crystal, symmetry, system, theory, remark, result, measured
(110) chalcopyrite silver thiogallate surface, -, 6.0 Å thick film, PBE0@PBE, -, calculated band gap 3.77 eV, bulk AgGaS2 (I-42d): band gap = 2.73 eV
Cd2PCl, -, "film, in (11-20) orientation,, thickness t ≈ 9 Å (ordered-cell indices)", HSE06@PBE, -, electron affinity 4.13 eV, -
(0001) Zr3N2 surface, "R-3c, no. 167", 5.2 Å thick film, r2SCAN, -, density of states within about 0.2 eV of the Fermi level 0.948 states/eV per atom, -
tin monoselenide (SnSe), -, "film, in (001) orientation,, t ≈ 12 Å, outermost Se atoms replaced with Te", rev-vdW-DF2, doubtful, work function 4.00 eV, -